[HSEsol] Mg3O2Se (P-3m1): calculated band gap = 0.00 eV
[r2SCAN+D3(BJ)] α-tin monoxide (P4/nmm), 2D form, 5 layers: calculated band gap = 0.25 eV [observed: SnO (P4/nmm): optical gap = 4.2 eV (nanostructure, 1 layer, electron energy-loss onset)]
[DFT-PBEsol] Al6BGaP8 (P1): calculated band gap = 1.21 eV
[PBE+D3(BJ)] β-silicon nitride: calculated band gap = 4.25 eV [observed: Si3N4 (amorphous): band gap = 5.0 eV (298 K)]
[DFT-PBE] corundum-type rhodium(III) oxide (0001), 9.3 Å film: calculated band gap = 0.45 eV [observed: bulk Rh2O3 (I, R-3c): band gap = 1.4 eV]
[LDA (VWN)] β-InSe (P63/mmc), sheet, 2 layers: calculated band gap = 0.94 eV [observed: InSe (P63/mmc): band gap = 1.34 eV (as the energy of the lowest free exciton, at 17 K, by optical absorption, on a single crystal)]
[DFT-PBEsol] gadolinium antimonide (GdSb), (001) slab, about 9 Å thick, with Lu for the outermost Gd: calculated band gap = 0.00 eV
[HSE06@PBE] BiNaSSe (11-20) (R3m), 6.1 Å film: calculated band gap = 1.27 eV
[r2SCAN+D3(BJ)] MoSSe (Cm), 2D form, 1 layer: calculated band gap = 1.67 eV [observed: MoSSe (P3m1): optical gap = 1.68 eV (film, 1 layer, photoluminescence)]
[vdW-DF-C09] zinc-blende AlAs (F-43m): calculated band gap = 1.52 eV [observed: band gap = 2.15 eV (zincblende, 298 K)]
[HSE06@PBE] CdPbTe2 (R3m), 2D form, 2 layers (remark: doubtful: the k-mesh, or the interpolation on it, may be too coarse): calculated band gap = 1.27 eV
[HSE03] wolframite-type ScTaO4 (P2/c): calculated band gap = 5.54 eV